{"formula": "KLaPo₂", "sg": "P6₃/mmc, #194", "xc": "r²SCAN", "elastic stiffness c13 [GPa]": 14.35, "elastic stiffness c33 [GPa]": 37.22, "elastic stiffness c44 [GPa]": 13.36, "Hill-averaged Poisson ratio": 0.260, "isotropic aggregate VP [km s⁻¹]": 2.667, "polycrystalline transverse sound velocity [km s⁻¹]": 1.518}
{"formula": "SrPb2O2Cl2", "sg": "C2/m", "xc": "vdW-DF-cx", "electron band mass [m_0]": 0.58}
{"formula": "Ca₂ScAg₃", "sg": "P4/mmm, #123", "xc": "PBEsol", "ρλ perpendicular to the c-axis [10⁻¹⁶ Ω m²]": 10.43, "ρλ along the c-axis [10⁻¹⁶ Ω m²]": 14.21, "Hill-averaged Poisson ratio": 0.322, "isotropic aggregate VP [km s⁻¹]": 3.858, "polycrystalline transverse sound velocity [km s⁻¹]": 1.975, "Debye temperature from elastic constants [K]": 233.7}
{"formula": "Cd₅Se₄Te", "sg": "R3̄m, #166", "xc": "PBEsol", "remark": "without LO-TO splitting", "highest-frequency Γ mode without LO–TO splitting [cm-1]": 161}
{"formula": "AgTaO₃", "sg": "C2/m, #12", "xc": "r²SCAN", "V/N [A^3/atom]": 14.3, "measured": "AgTaO3 (R3c): volume 12.10 Å³/atom (diffraction)"}
{"formula": "MgZnSn2As4", "sg": "I-4", "case": "+1% biaxial strain in the (100) plane", "xc": "PET-OMat-S (machine-learned potential)", "remark": "without LO-TO splitting", "highest-frequency Γ mode without LO–TO splitting [cm-1]": 285}
{"formula": "NbPd₂", "sg": "Immm, #71", "case": "biaxial ε∥ = -2%, (100) plane", "xc": "HSE06", "DOS within ~0.2 eV of EF [states/eV per atom]": 0.470, "mean Fermi speed [10⁵ m/s]": 6.423, "strain energy [meV atom⁻¹]": 12.31, "mean in-plane normal stress in the tension-positive convention [GPa]": -6.610}
{"formula": "Al₂S₂Se", "sg": "Imm2, #44", "xc": "PBEsol+D3(BJ)", "electron band mass [m_0]": 0.40}
{"formula": "BaSrMg2SeS3", "sg": "Pmm2", "xc": "r2SCAN+D3(BJ)", "E_form [eV per atom]": -2.05}
{"formula": "TaPd₅", "sg": "Cmmm, #65", "case": "biaxial ε∥ = +0.8%, (010) plane", "xc": "HSE06", "calculated E_gap [eV]": 0.00}
{"formula": "Sr₃AsBr₃", "sg": "Pm3̄m, #221", "case": "using the Sr₃SbBr₃ cell parameters", "xc": "HSE06", "mean nearest-neighbour (NN) spacing [angstrom]": 3.220, "⟨d⟩ from the As site to its 6 NNs [angstrom]": 3.220}
{"formula": "NaLiSrSiO4", "sg": "I-4", "xc": "r²SCAN", "electron band mass [m_0]": 0.45}